First-principles data

According to SevenNet-0 (machine-learned potential), Hf1 K1 O6 Sc1 Sn1 (space group No. 6) has a highest phonon frequency at q = 0 for the cell used in the calculation of 745.0 1/cm.
At the DFT (LDA) level, a N dopant on a Se site (4-fold site) in Ag4 Cs1 Se3 (space group No. 123) (1 in 12) shows a density of electronic states g(E) within roughly 0.4 eV on either side of the Fermi level of 0.445 states/eV per atom.
At the DFT-PBE level, As1 Ba2 C1 Sc1 (11-20) (space group No. 187) (8.3 Å film) shows a ⟨dNN⟩ of 2.750 Å, a vertical distance between the film's topmost and bottommost nuclei of 7.162 Å and a min. internuclear distance of 2.115 Å.
According to PBE+D3(BJ), I4 S1 Sb4 Se3 (space group No. 6) has a density of 5.775 g/cm3, a ⟨dNN⟩ of 2.792 Å, an a of 8.580 Å, a b-axis length of 4.096 Å, a unit cell dimension c of 10.34 Å and a conventional unit-cell parameter β of 90.40 °.
At the DFT-PBEsol level, a N dopant on an O site (6-fold site) in tetragonal perovskite SRO (space group No. 140) (16.7% N) shows a density of electronic states g(E) within roughly 0.4 eV on either side of the Fermi level of 0.430 states/eV per atom, a DOS spin polarization near EF of -25.90 %, a net magnetic moment of the simulation cell (spin only) of 0.948 μ_B and a largest single-site spin moment (m_max) of 0.329 μ_B.
According to DFT-r2SCAN, a Pb dopant on a Sb site (4-fold site) in Al1 Au1 Ni2 Sb2 (space group No. 160) (1 in 8) has a density of electronic states g(E) within roughly 0.4 eV on either side of the Fermi level of 0.388 states/eV per atom.
At the DFT-PBEsol level, MgCdGa4O8 (space group F-43m) shows a me* of 0.24 m_0.
At the PBE+D3(BJ) level, a sheet of SbVC2 (space group R3m) (2 layers) (remark: doubtful) shows an electron affinity of 5.43 eV.
At the PBE+D3 level, a nanosheet of Bi1 Sb1 Se2 Te1 (space group No. 160) (2 layers) shows a calculated smallest direct gap of 0.586 eV. Experiment gives bulk Bi1 Sb1 Se2 Te1 (alloy, R-3m) a band gap of 0.26 eV (5 K, onset of infrared transmittance).
At the PBE+SOC level, ordered Ta0.5Nb0.5C (110) (space group No. 123) (8.9 Å film) shows a workfunction of 3.47 eV.
At the PBE0@PBE level, a (11-20)-oriented film of LiGaS2 (lithium thiogallate) (about 8 Å thick (on the ordered crystal's own axes), with O for the outermost S) shows an ionization potential of 6.95 eV.
According to revTPSS, a neutral Sr vacancy in Au2 Sr1 (space group No. 191) (36-atom cell, Sr-rich) (remark: doubtful: it includes the strain energy of another functional's geometry) has an energy of formation of 3.78 eV.
At the optB88-vdW level, the (10-10) surface of IrTe2 (space group P-3m1) (10.2 Å film) shows a workfunction of 4.84 eV. When IrTe2 (P-3m1) is measured, the work function is 5.3 eV (single crystal, (001) face, 298 K, photoemission secondary-electron edge).
According to PBE+rVV10L, Cd1 Pb1 Te2 (space group No. 166) has a calculated occupied-unoccupied gap of 0.000 eV.
At the HSEsol level, Ga substituting for Ti in TiO2 (space group Fd-3m) (1 in 8) shows a calculated largest spacing between adjacent energy levels near the Fermi level of 4.722 eV, a calculated occupied-unoccupied gap of 0.000 eV, a net magnetic moment of the simulation cell (spin only) of 1 μ_B and a largest single-site spin moment (m_max) of 0.122 μ_B. Measurements on undoped TiO2 (anatase, I41/amd) find a band gap of 3.2 eV.
At the DFT-PBE level, WZ aluminum arsenide (11-20) (6.1 Å film) shows a specific surface energy of 0.68 J m⁻².